Calculated properties

According to r2SCAN + SOC, Ca2ZnSb2 [#36] has a r2SCAN gap with the coupling of 0.32 eV.
According to r2SCAN + SOC, KAsH2 [#59] has a r2SCAN gap with the coupling of 2.15 eV.
According to r2SCAN + SOC, RbNa2PS4 [#114] has a r2SCAN gap with the coupling of 2.87 eV.
At the r2SCAN + SOC level, RbScSe4 [P4/nbm] shows a r2SCAN gap with the coupling of 0.46 eV.
According to r2SCAN + SOC, BaIn2ThCl8 [#47] has a r2SCAN gap with the coupling of 2.51 eV.
At the r2SCAN + SOC level, Tl2Al2Sb2O7 [P-3m1] shows a r2SCAN gap with the coupling of 3.35 eV.
In experiments on BaS3 (P-421m), the band gap is 2.51 eV (nanostructure, diffuse reflectance). According to r2SCAN + SOC, BaS3 [Aea2] has a r2SCAN gap with the coupling of 1.37 eV.
At the r2SCAN + SOC level, Cs2MgTe2 [Ibam] shows a r2SCAN gap with the coupling of 2.84 eV.
At the r2SCAN + SOC level, NaTc12Br25 [P-1] shows a r2SCAN gap with the coupling of 1.18 eV.
According to r2SCAN + SOC, Cs3Cu3P2 [R-3m] has a r2SCAN gap with the coupling of 1.29 eV.
At the r2SCAN + SOC level, Li4BiScO6 [#5] shows a r2SCAN gap with the coupling of 2.70 eV.
At the r2SCAN + SOC level, LaPdSb [#216] shows a r2SCAN gap with the coupling of 0.37 eV.
According to r2SCAN + SOC, C5H7AgO2 [#14] has a r2SCAN gap with the coupling of 2.77 eV.
At the r2SCAN + SOC level, BaMgNiH4 [#198] shows a r2SCAN gap with the coupling of 1.76 eV.
At the r2SCAN + SOC level, KBiCdBr6 [#163] shows a r2SCAN gap with the coupling of 2.89 eV.
According to r2SCAN + SOC, KMgScS3 [P21/m] has a r2SCAN gap with the coupling of 2.55 eV.